{"formula": "NH4In4I5", "sg": "P-4", "xc": "r2SCAN meta-GGA", "calculated minimum direct band gap [eV]": 2.13}
{"formula": "Mo3HSF23", "sg": "#107", "xc": "HSE06 hybrid DFT", "calculated minimum direct band gap [eV]": 4.78}
{"formula": "KH2N3O9", "sg": "#1", "xc": "r2SCAN+D3", "calculated minimum direct band gap [eV]": 3.68}
{"formula": "PaCu2RbS4", "sg": "#12", "xc": "HSE06 hybrid DFT", "calculated minimum direct band gap [eV]": 2.25, "bandgap calculated with spin–orbit coupling (SOC) [eV]": 1.88, "density ρ [g cm⁻³]": 4.82, "energy relative to the most stable decomposition products [meV per atom]": -82}
{"formula": "ZrCaLi2F8", "sg": "#2", "xc": "HSE06 hybrid DFT", "calculated minimum direct band gap [eV]": 7.54, "density ρ [g cm⁻³]": 3.11, "energy relative to the most stable decomposition products [meV per atom]": 104}
{"formula": "Al2ZnSiN4", "sg": "#121", "xc": "HSE06 hybrid DFT", "calculated minimum direct band gap [eV]": 4.76, "density ρ [g cm⁻³]": 4.09}
{"formula": "Mg2Sn3Se6S2", "sg": "P213", "xc": "HSE06 hybrid DFT", "calculated minimum direct band gap [eV]": 1.71}
{"formula": "Al2Mg3As4", "sg": "#164", "xc": "HSE06 hybrid DFT", "calculated minimum direct band gap [eV]": 0.92, "bandgap calculated with spin–orbit coupling (SOC) [eV]": 0.22}
{"formula": "CdMg2As2", "sg": "#164", "xc": "HSE06 hybrid DFT", "calculated minimum direct band gap [eV]": 1.09, "bandgap calculated with spin–orbit coupling (SOC) [eV]": 0.79}
{"formula": "B2O3", "sg": "#174", "observed": "B2O3 (amorphous): density = 1.844 g/cm³ (291 to 298 K)", "xc": "r2SCANh", "calculated minimum direct band gap [eV]": 7.55, "density ρ [g cm⁻³]": 1.70, "energy relative to the most stable decomposition products [meV per atom]": 41}
{"formula": "ZnIrTaMg", "sg": "#216", "xc": "r2SCAN meta-GGA", "calculated minimum direct band gap [eV]": 0.99}
{"formula": "InMg2LiTe4", "sg": "#31", "xc": "HSE06 hybrid DFT", "calculated minimum direct band gap [eV]": 2.71, "bandgap calculated with spin–orbit coupling (SOC) [eV]": 2.35}
{"formula": "Zn6GaHfSnO4N5", "sg": "Cc", "xc": "HSE06 hybrid DFT", "calculated minimum direct band gap [eV]": 2.02, "density ρ [g cm⁻³]": 6.47}
{"formula": "Cu5Li4NaTe5", "sg": "#82", "xc": "r2SCAN+rVV10", "calculated minimum direct band gap [eV]": 1.46}
{"formula": "Bi2BeTaVO9", "sg": "Cm", "xc": "HSE06 hybrid DFT", "calculated minimum direct band gap [eV]": 2.58, "bandgap calculated with spin–orbit coupling (SOC) [eV]": 2.44}
{"formula": "CsTeO3F", "sg": "#14", "xc": "HSE06 hybrid DFT", "calculated minimum direct band gap [eV]": 4.52, "bandgap calculated with spin–orbit coupling (SOC) [eV]": 4.51}
{"formula": "Hf5Pt2Cu3In3Sn2", "sg": "R3m", "xc": "HSE06 hybrid DFT", "calculated minimum direct band gap [eV]": 0.94, "bandgap calculated with spin–orbit coupling (SOC) [eV]": 0.30}
{"formula": "Sr2[B(OH)4](PO4)", "sg": "I-4", "xc": "HSE06 hybrid DFT", "calculated minimum direct band gap [eV]": 7.57}
{"formula": "Ga2S3", "sg": "Cmc21", "observed": "Ga2S3 (monoclinic, Cc): band gap = 3.05 eV (single crystal, 300 K, thermoreflectance)", "xc": "r2SCAN+rVV10", "calculated minimum direct band gap [eV]": 2.73}
{"formula": "CdBiO2Cl", "sg": "#11", "xc": "HSE06 hybrid DFT", "calculated minimum direct band gap [eV]": 4.28}
{"formula": "Ca11BaSi4Se10", "sg": "#11", "xc": "r2SCANh", "calculated minimum direct band gap [eV]": 1.30, "bandgap calculated with spin–orbit coupling (SOC) [eV]": 1.30, "density ρ [g cm⁻³]": 3.58, "energy relative to the most stable decomposition products [meV per atom]": 37}
{"formula": "Mo4Ga3Te11", "sg": "#150", "xc": "HSE06 hybrid DFT", "calculated minimum direct band gap [eV]": 1.47, "bandgap calculated with spin–orbit coupling (SOC) [eV]": 1.29}
{"formula": "PtRuP8F24", "sg": "Amm2", "xc": "HSE06+D3", "calculated minimum direct band gap [eV]": 2.64, "bandgap calculated with spin–orbit coupling (SOC) [eV]": 2.64, "density ρ [g cm⁻³]": 2.93, "energy relative to the most stable decomposition products [meV per atom]": 82}
{"formula": "AgCuBeSiTe4", "sg": "I-4", "xc": "HSE06+D3", "calculated minimum direct band gap [eV]": 2.26, "bandgap calculated with spin–orbit coupling (SOC) [eV]": 1.57, "density ρ [g cm⁻³]": 5.92, "energy relative to the most stable decomposition products [meV per atom]": 0}
{"formula": "Mo2Ta2Ni6O17", "sg": "#155", "xc": "r2SCAN+U+rVV10", "calculated minimum direct band gap [eV]": 3.31, "bandgap calculated with spin–orbit coupling (SOC) [eV]": 3.23}
{"formula": "NbCuCs2Te4", "sg": "#70", "xc": "HSE06 hybrid DFT", "calculated minimum direct band gap [eV]": 1.83, "bandgap calculated with spin–orbit coupling (SOC) [eV]": 1.40}
{"formula": "Ti2RhGaLi2O8", "sg": "#19", "xc": "HSE06 hybrid DFT", "calculated minimum direct band gap [eV]": 3.81}
{"formula": "Nd3Si6N11", "sg": "P4bm", "xc": "HSE06 hybrid DFT", "remark": "4f levels left out", "calculated minimum direct band gap [eV]": 4.15, "bandgap calculated with spin–orbit coupling (SOC) [eV]": 4.14}
{"formula": "SrGa2O4", "sg": "Pnma", "xc": "r2SCAN meta-GGA", "calculated minimum direct band gap [eV]": 3.59}
{"formula": "Sn2KI4Br", "sg": "#140", "xc": "HSE06 hybrid DFT", "calculated minimum direct band gap [eV]": 2.61}
{"formula": "In6As2Se5S", "sg": "#25", "xc": "HSE06 hybrid DFT", "calculated minimum direct band gap [eV]": 1.27, "bandgap calculated with spin–orbit coupling (SOC) [eV]": 1.24}
{"formula": "Ca4BaTe5", "sg": "#166", "xc": "HSE06 hybrid DFT", "calculated minimum direct band gap [eV]": 2.70, "bandgap calculated with spin–orbit coupling (SOC) [eV]": 1.65}